First-principles data

We ran DFT (PBE) on TiN (titanium nitride) and found that its density of states within about 0.4 eV of the Fermi level is 0.430 states/eV per atom. When tetragonal Rh2CaSi2 (I4/mmm) is calculated with DFT-LDA, the theoretical band gap is 0.00 eV. When trigonal SnGaSrH (P3m1) is calculated with HSE06@PBE, the theoretical band gap is 0.95 eV. When Ta2NbN3 (R32) is calculated with DFT (r2SCAN), the lattice constant a is 5.100 Å, the lattice constant c is 8.653 Å, the density is 12.70 g/cm³, the mean distance to the nearest neighbour is 2.223 Å, the shortest distance from N to its first shell of neighbours is 2.221 Å and the longest distance from N to its first shell of neighbours is 2.235 Å. When L1₁-ordered CuPt is calculated with DFT (r2SCAN), the volume is 13.6 Å³/atom. We ran HSE06@PBE on β-lithium antimonide (ε_biax = -0.8% in the (001) plane) and found that its theoretical band gap is 1.17 eV. Experiment gives unstrained Li3Sb (β, Fm-3m) a band gap of 1.25 eV. When rock-salt tin monosulfide (Fm-3m) is calculated with DFT (PBEsol), the volume is 23.7 Å³/atom. As measured, it has a volume of 24.39 Å³/atom (diffraction). When rhombohedral AlGaO3 (R3m) (ε_biax = +1% in the (0001) plane) is calculated with rev-vdW-DF2 (remark: doubtful), the mean in-plane stress, positive in tension is 0.505 GPa. We ran DFT (PBEsol) on TiWTaAl (F-43m) and found that its bulk modulus is 189 GPa. When zinc-blende boron phosphide (F-43m) (+2.4% [001] uniaxial strain) is calculated with DFT (PBEsol), the Poisson's ratio (Hill average) is 0.125, the longitudinal speed of sound in a polycrystal is 11.22 km/s, the transverse speed of sound in a polycrystal is 7.341 km/s and the elastic Debye temperature is 1054 K. Measurements on unstrained BP (F-43m) find a Poisson's ratio of 0.19 and a Debye temperature of 985 K. When hexagonal Be (beryllium) (P63/mmc) (at p = 3 GPa) is calculated with DFT (PBEsol), the elastic constant C33 is 403.3 GPa, the elastic constant C44 is 171.7 GPa, the Poisson's ratio (Hill average) is 0.063, the longitudinal speed of sound in a polycrystal is 13.48 km/s, the transverse speed of sound in a polycrystal is 9.205 km/s and the elastic Debye temperature is 1514 K. Experimentally, Be (P63/mmc) at ambient pressure has a Poisson's ratio of 0.08 (I-70A commercial grade), a longitudinal speed of sound of 12.878 km/s and a transverse speed of sound of 8.88 km/s (polycrystal, 295 K). Experimentally, Be (hcp, P63/mmc) at ambient pressure has a C33 of 336.4 GPa (single crystal, 298 K), a C44 of 162.5 GPa (single crystal) and a Debye temperature of 1440 K (low-temperature value). We ran DFT (r2SCAN) on β-AgI (P63mc) (at 2 GPa) and found that its volume is 33.5 Å³/atom. When AgI (P63mc) at ambient pressure is measured, the volume is 34.03 Å³/atom (diffraction). We ran PET-OMat-S (machine-learned potential) on α-B (R-3m) (-1% biaxial strain in the (0001) plane) and found that its energy relative to the unstrained cell is 2.474 meV/atom and its mean in-plane stress, positive in tension is -5.611 GPa. When orthorhombic SiS2 (Ibam) (+3.6% uniaxial strain along [100]) is calculated with PBE+D3(BJ), the longest distance from S to its first shell of neighbours is 2.142 Å and the mean transverse strain is -1.371 %. When L12 TiPd3 (Pm-3m) (-0.8% uniaxial strain along [001]) is calculated with DFT (PBEsol), the density is 10.56 g/cm³, the mean distance to the nearest neighbour is 2.728 Å, the shortest distance from Ti to its first shell of neighbours is 2.728 Å, the longest distance from Ti to its first shell of neighbours is 2.742 Å and the mean transverse strain is 0.287 %. When chalcopyrite LiGaTe2 (I-42d) (at 1 GPa) is calculated with HSE06@PBE, the theoretical smallest direct gap is 2.644 eV. In the lab, LiGaTe2 (chalcopyrite, I-42d) at ambient pressure shows a band gap of 2.31 eV.